First-principles data

According to evGW0@PBEsol, Bi₂Si₃O₉ (P6₃/m) has a calculated direct gap Eg,dir of 5.657 eV.
According to HSE06+D3, Hf₃PtS₂Se₆ (P2/m) (uniaxial strain ∥ [010]: +0.5%) has a calculated direct gap Eg,dir of 0.945 eV, an energy relative to the unstrained structure of 0.225 meV/atom and a uniaxial stress σ (positive in tension) of 0.664 GPa.
At the HSE06 level, SiSe2 (P21/c) (-2% uniaxial strain along [010]) shows a calculated direct gap Eg,dir of 3.237 eV, an energy relative to the unstrained structure of 0.589 meV/atom and a uniaxial stress σ (positive in tension) of -0.359 GPa.
Experiment gives Sc2O3 (Ia-3) at ambient pressure a band gap of 5.9 eV (single crystal). According to r2SCAN+D3(BJ), B-type scandia (at p = 1.5 GPa) has a calculated direct gap Eg,dir of 4.347 eV.
In the lab, unstrained AlP (cubic, F-43m) shows a smallest direct gap of 3.6 eV (4.2 K, at Γ point). According to GW (G0W0@PBEsol), wurtzite AlP (P63mc) (-2.25% biaxial strain in the (0001) plane) has a calculated direct gap Eg,dir of 3.680 eV.
At the MN12-SX level, ordered Mg₀.₇₅Zn₀.₂₅Se₀.₇₅Te₀.₂₅ (Pmm2) (using the Cd₃ZnSe₃Te cell parameters) shows a calculated direct gap Eg,dir of 2.422 eV.
At the SCAN0 level, ordered Al₀.₅Ga₀.₅N (P3m1) (uniaxial strain ∥ [112̄0]: +2.4%) shows a calculated direct gap Eg,dir of 4.609 eV.
According to r2SCAN0, RbK₄AuAs₂ (R3̄m) has a calculated direct gap Eg,dir of 2.530 eV.
According to PBE0@PBE, Ta₂NbSbO₁₀ (Pm) (biaxial ε∥ = +1.5%, (010) plane) has a calculated direct gap Eg,dir of 4.580 eV.
As measured, unstrained Se (P3221) has a smallest direct gap of 1.95 eV (at an unstated temperature). According to r2SCAN+D3(BJ), trigonal selenium (under +1.5% shear between [112̄0] and [0001]) (remark: doubtful: it relaxed to a cell whose proportions differ from the given one's by over 8%) has a calculated direct gap Eg,dir of 1.245 eV.
At the HSE06 level, a 2D sheet of NbSe₂Cl₂ (uniaxial ΔL/L0 = +1% along the in-plane direction orthogonal to a shortest lattice vector) shows a calculated direct gap Eg,dir of 2.131 eV, an energy relative to the unstrained structure of 0.492 meV/atom and a 2D uniaxial stress σ (positive in tension) of 0.532 N/m.
According to r2SCAN+D3(BJ), titanium nitride bromide (TiNBr) (R3̄m) ((0001) in-plane biaxial strain of +1.5%, no out-of-plane cell relaxation) has a calculated direct gap Eg,dir of 1.558 eV.
At the HSE06 level, KRbSn₂O₃ (R3̄m) shows a calculated direct gap Eg,dir of 1.772 eV and a median energy of optical transitions of 5.652 eV.
According to HSE06, ordered Cs₂Rb₂Zn₀.₅Hg₀.₅Bi₂ (C2/m) (at p = 1 GPa) has a calculated direct gap Eg,dir of 0.973 eV.
According to HSE06, Cd₄ScAlO₇ (P6₃/mmc) (using the Zn₄ScAlO₇ cell parameters) has a calculated direct gap Eg,dir of 2.260 eV.
According to N12-SX, Na₂InScSe₄ (I4̄) (remark: doubtful: it relaxed to a cell whose proportions differ from the given one's by over 8%) has a calculated direct gap Eg,dir of 3.405 eV.
At the DSH level, KBiSn₂O₆ (R3) shows a calculated direct gap Eg,dir of 4.764 eV and a median energy of optical transitions of 9.717 eV.
According to HSE06, ordered MgCu₂Si₀.₅Ge₀.₅S₃Se (Cm) (at p = 5 GPa) has a calculated direct gap Eg,dir of 2.303 eV and a hole conductivity effective mass (directional harmonic mean) of 0.566 mₑ.
At the LC-ωPBE level, AuRhSe₂ (P6₃/mmc) (under +2.25% shear between [0001] and [112̄0]) shows a calculated direct gap Eg,dir of 6.126 eV, an energy relative to the unstrained structure of 0.521 meV/atom and a τ of 0.345 GPa.
At the evGW0@r2SCAN level, Cs₂ScAlC₄O₁₂ (P1̄) shows a calculated direct gap Eg,dir of 7.512 eV.
According to HSE06, BaGaCuS₃ (Cmcm) has a calculated direct gap Eg,dir of 0.762 eV.
According to rev-vdW-DF2, sulphur trioxide (SO₃) (Cmcm) has a calculated direct gap Eg,dir of 3.185 eV.
According to PBEsol, Ge (P43212) (-0.5% biaxial strain in the (001) plane) has a calculated direct gap Eg,dir of 0.452 eV.
At the r2SCAN0 level, BaLa₂O₄ (Cmcm) (ε = +1.5% along [100], all other strain components zero) shows a calculated direct gap Eg,dir of 5.134 eV.
According to HSE06, AgGa₂PSe₂ (I4̄m2) has a calculated direct gap Eg,dir of 1.313 eV.
At the evGW0@r2SCAN level, Ga₅H₉ (I4mm) (at p = 2 GPa) shows a calculated direct gap Eg,dir of 4.100 eV and a median energy of optical transitions of 7.059 eV.
According to PBEsol+D3, C₆H₁₆Al₂Cl₄N₂ (P1̄) has a calculated direct gap Eg,dir of 5.801 eV.
According to TASK, ZnPb₃S₃Se (Pmmm) has a calculated direct gap Eg,dir of 0.628 eV.
According to LDA, RbKC2O2 (Cmcm) (+3% uniaxial strain along [010]) has a calculated direct gap Eg,dir of 1.824 eV.
According to r2SCAN+D3(BJ), PS₂ (C2) has a calculated direct gap Eg,dir of 2.385 eV.
At the HSE06 level, Ni₃ZnO₇ (R3̄) ((0001) in-plane biaxial strain of +2%, no out-of-plane cell relaxation) shows a calculated direct gap Eg,dir of 2.510 eV, an energy relative to the unstrained structure of 10.48 meV/atom and an average in-plane stress (tensile positive) of 8.286 GPa.
At the HSE06 level, B₅AlN₄P₂ (R3) (biaxial ε∥ = +0.5%, (0001) plane) shows a calculated direct gap Eg,dir of 3.545 eV, a hole conductivity effective mass (directional harmonic mean) of 0.781 mₑ, an energy relative to the unstrained structure of 0.876 meV/atom and an average in-plane stress (tensile positive) of 3.336 GPa.